{"compound": "CaMgTi₄O₁₀", "space_group": "Amm2, no. 38", "method": "GGA-PBEsol", "remark": "doubtful", "CBM effective mass [m₀]": 1.24}
{"compound": "CsICl₆", "space_group": "R3̄, no. 148", "system": "(0001) in-plane biaxial strain of -4.5%", "method": "TASK", "photon energy at which the absorption coefficient reaches 10 μm⁻¹ [eV]": 3.172, "optical reflectance for 589 nm light [%]": 14.12, "optical constant n at 589 nm": 2.204, "Im(ñ) at 589 nm": 0.000, "optical constant n at 193 nm": 0.002, "Im(ñ) at 193 nm": 1.316}
{"compound": "Hf₄Mn", "space_group": "Ibam, no. 72", "method": "PET-OMat-S (machine-learned potential)", "volume [Å³ per atom]": 20.6}
{"compound": "cubic double perovskite Sr2WCdO6", "space_group": "Fm-3m", "method": "r2SCAN+D3(BJ)", "volume [Å³ per atom]": 13.8}
{"compound": "2H-niobium diselenide", "system": "uniaxial [112̄0] strain of -1%", "measured": "unstrained NbSe2 (P63/mmc): volume = 21.44 Å³/atom (diffraction)", "method": "HSE06+D3(BJ)", "volume [Å³ per atom]": 20.5}
{"compound": "In₂BN₂Sb", "space_group": "P3m1, no. 156", "method": "rev-vdW-DF2", "formation energy from the elements [eV atom⁻¹]": 0.25}
{"compound": "Sr₂MnO₃", "space_group": "C2/c, no. 15", "system": "(001) in-plane biaxial strain of -1%", "method": "rigid-ion Morse (force field)", "remark": "not the ground state", "volume [Å³ per atom]": 15.9}
{"compound": "In₅GaP₆", "space_group": "P3m1, no. 156", "method": "PET-OMat-S (machine-learned potential)", "compression modulus [GPa]": 60}
{"compound": "dihafnium silicide", "space_group": "I4/mcm, no. 140", "system": "uniaxial [100] strain of +3%", "method": "r²SCAN", "density of electronic states g(E) within roughly 0.2 eV on either side of the Fermi level [states/eV per atom]": 0.358, "E_strain [meV per atom]": 11.64, "tension-positive uniaxial stress [GPa]": 6.683}
{"compound": "Ca₄CdSn₂", "space_group": "R3̄m, no. 166", "system": "under 8 GPa pressure", "method": "HSE", "density of electronic states g(E) within roughly 0.2 eV on either side of the Fermi level [states/eV per atom]": 0.189}
{"compound": "Na₂ScTiO₄", "space_group": "P2/m, no. 10", "method": "SevenNet-0 (machine-learned potential)", "formation energy from the elements [eV atom⁻¹]": -2.65}
{"compound": "VCoSi", "space_group": "Pnma, no. 62", "system": "(010) in-plane biaxial strain of +3%", "method": "r²SCAN", "longest Si bond length in the first coordination shell [Å]": 2.549, "ε⊥ (normal to the (010) plane) [%]": -3.370}
{"compound": "bismuth disulfide", "space_group": "C2/m, no. 12", "system": "under 4 GPa pressure", "method": "PET-OMat-S (machine-learned potential)", "volume [Å³ per atom]": 22.4}
{"compound": "ordered Cd₀.₂Zn₀.₈O", "space_group": "I4/mmm, no. 139", "system": "(001) in-plane biaxial strain of +1%", "method": "HSE", "calculated lowest direct band-gap energy E_dir [eV]": 2.996}
{"compound": "ordered Ba₁.₅Sr₀.₅GeO₄", "space_group": "Amm2, no. 38", "system": "+3% shear deformation between [100] and [010]", "method": "r²SCAN", "CBM effective mass [m₀]": 0.43}
{"compound": "Pb₃SnZnTe₅", "space_group": "R3m, no. 160", "method": "PET-OMat-S (machine-learned potential)", "volume [Å³ per atom]": 33.2}
{"compound": "coesite (silica)", "system": "(100) in-plane biaxial strain of +1%", "measured": "unstrained SiO2 (quartz, P3121): band gap = 9.0 eV (approximate)", "method": "GGA-PBEsol", "calculated band gap [eV]": 5.49}
{"compound": "CsRhS₂", "space_group": "R3m, no. 160", "method": "PET-OMAD-S (machine-learned potential)", "Voigt–Reuss–Hill shear modulus [GPa]": 35.04, "VRH-averaged elastic modulus E [GPa]": 89.86, "C11 [GPa]": 129.6, "C12 [GPa]": 50.60, "C13 [GPa]": 39.32, "C33 [GPa]": 106.5}
{"compound": "dibarium trisilicate", "space_group": "P2₁, no. 4", "system": "(001) in-plane biaxial strain of -0.75%", "measured": "unstrained Ba2Si3O8 (P21): volume = 15.67 Å³/atom (diffraction)", "method": "rigid-ion Morse (force field)", "volume [Å³ per atom]": 15.9}
{"compound": "weberite-type Gd₃NbO₇", "space_group": "C222₁, no. 20", "system": "under 15 GPa pressure", "method": "SevenNet-l3i5 (machine-learned potential)", "volume [Å³ per atom]": 12.9}
{"compound": "CrMn₂Ni", "space_group": "Fm3̄m, no. 225", "method": "PET-OMat-S (machine-learned potential)", "volume [Å³ per atom]": 12.3}
{"compound": "Fe₂Pt", "space_group": "P3̄m1, no. 164", "system": "under 5 GPa pressure", "method": "optB86b-vdW", "density of electronic states g(E) within roughly 0.2 eV on either side of the Fermi level [states/eV per atom]": 1.213, "near-EF spin polarization [%]": -75.84, "largest local magnetic moment (spin contribution) [Bohr magnetons]": 2.758}
{"compound": "CoAg₂Cu₂", "space_group": "I4/mmm, no. 139", "method": "r²SCAN", "formation energy from the elements [eV atom⁻¹]": 0.15}
{"compound": "cesium tin fluoride", "space_group": "R3c, no. 161", "method": "DFT-LDA", "CBM effective mass [m₀]": 0.71}